Simulation summary

revPBE run on Ge3C (P-6m2), (11-20) surface, 5.5 Å film finished: work function = 4.39 eV
PBE run on B2 Fe1 Ni1 (Pmn21) finished: lattice constant a = 3.072 Å, lattice constant b = 5.201 Å, lattice constant c = 3.963 Å, density = 7.140 g/cm³, mean distance to the nearest neighbour = 1.967 Å, mean distance from Ni to its 7 nearest neighbours = 2.167 Å
PBE run on Ce1 Fe1 Si1, slab model of the (100) surface, about 8 Å thick (on the ordered crystal's own axes) (remark: doubtful: the average over energy may be far from the value at the Fermi level itself, and can even change the other way) finished: density of states within about 0.2 eV of the Fermi level = 1.234 states/eV per atom
PBEsol run on Ge2 Nb1 Ti1 (Cmmm), (010)-oriented surface, 7.0 Å film finished: work function = 4.04 eV
PBEsol run on Al1 Mn2 Ta1 (Fm-3m) finished: volume = 13.0 Å³/atom
r2SCAN run on In1 N3 Sc2 (Immm), zirconium-on-scandium substitution, 10% Zr finished: lattice constant a = 3.231 Å, lattice constant b = 4.564 Å, lattice constant c = 9.659 Å, mean distance from the doped site to its 6 nearest neighbours = 2.248 Å, change in volume per atom = 0.551 %
LDA run on ordered LiTa0.5Nb0.5S3 (Pmc21), hafnium-on-tantalum substitution, 1 in 4 (remark: doubtful: it includes the strain energy of another functional's geometry) finished: substitution energy = -0.67 eV
PBEsol run on Ba1 O9 Sr2 Ti3 (P4/mmm), neutral vacant strontium site, 30-atom cell (remark: doubtful: the moment doesn't fit the electron count, so bands are partly filled on this k-mesh) finished: net spin moment of the cell = 1.077 μB, largest spin moment on one atom = 0.095 μB
r2SCAN run on Cu2 Sb2 Sr1 (P4/nmm), (100)-oriented surface, 9.0 Å film finished: work function = 4.08 eV
r2SCAN run on F6 Na1 Rb1 Ti1 (F-43m), (110)-oriented surface, 12.0 Å film finished: ionization potential = 8.81 eV
PBEsol run on Zr3C2 (R3m), Si substituting for C (site 1 of 2), 7.14% Si (remark: doubtful: the average over energy may be far from the value at the Fermi level itself, and can even change the other way) finished: density of states within about 0.4 eV of the Fermi level = 0.449 states/eV per atom
PBE+D3(BJ) run on Mg5Pb (R32), neutral Mg vacancy (next to 9 Mg and 3 Pb), 24-atom cell, Mg-rich (remark: doubtful: it includes the strain energy of another functional's geometry) finished: formation energy = 0.61 eV
PBEsol run on palladium(II) selenide (PdSe) (P42/mmc) finished: lattice constant a = 3.654 Å, lattice constant c = 6.412 Å, density = 7.194 g/cm³, mean distance to the nearest neighbour = 2.430 Å, mean distance from Se to its 4 nearest neighbours = 2.430 Å [expt.: PdSe (P42/m): density 7.8 g/cm³]
TPSS run on anti-CdCl2-type Cs2O (R-3m), (11-20) surface, 18.6 Å film finished: calculated band gap = 1.00 eV [expt.: bulk Cs2O (R-3m): band gap 2.0 eV]
PBE run on In5 Mg1 (P-62m), (10-10)-oriented surface, 20.2 Å film (remark: doubtful: the k-mesh, or the interpolation on it, may be too coarse) finished: density of states within about 0.2 eV of the Fermi level = 0.447 states/eV per atom
SevenNet-l3i5+D3(BJ) (machine-learned potential) run on Cs2SnBr2I4 (I4/mmm) finished: elastic constant C44 = 6.22 GPa, Poisson's ratio (Hill average) = 0.331, longitudinal speed of sound in a polycrystal = 1.982 km/s, transverse speed of sound in a polycrystal = 0.995 km/s, elastic Debye temperature = 96.33 K
AM05 run on In1 Se1 Te1 Y1 (R3m), (11-20)-oriented surface, 8.4 Å film (remark: doubtful: it includes the strain energy of another functional's geometry) finished: surface energy = 0.51 J/m2
HSE06 run on zinc telluride (ZnTe), (110)-oriented surface, 10.9 Å film finished: calculated smallest direct gap = 2.472 eV [expt.: bulk ZnTe (F-43m): band gap 2.29 eV (298 K)]
PBEsol run on Au1 Ga1 (Pnma), (010)-oriented surface, 7.5 Å film finished: work function = 4.40 eV
PBE run on ScGaN2 (R-3m), neutral Ga-on-Sc antisite, under +1% of biaxial strain in the (0001) plane ({111} on the underlying cubic axes), 28-atom cell, from the pure elements finished: formation energy = 3.83 eV
PBE run on Ga2 N1 P1 (P3m1), sulfur-on-phosphorus substitution, under -4.5% of biaxial strain in the (0001) plane, 11.1% S finished: density of states within about 0.4 eV of the Fermi level = 0.097 states/eV per atom
LDA run on S1 Te1 Ti1 (P3m1), neutral antisite tellurium on the sulfur sublattice, 27-atom cell, from the pure elements (remark: doubtful: it includes the strain energy of another functional's geometry) finished: formation energy = 1.60 eV
PBEsol run on Pb2 Se2 Sn1 Te1 (Imm2), (010)-oriented surface, 12.4 Å film finished: mean distance to the nearest neighbour = 2.881 Å, distance between the film's outermost nuclei = 9.876 Å, shortest distance between two atoms = 2.746 Å
r2SCAN run on Se1 Sn3 Te2 (P-3m1), bromine-on-selenium substitution, 1 in 4 finished: substitution energy = 0.38 eV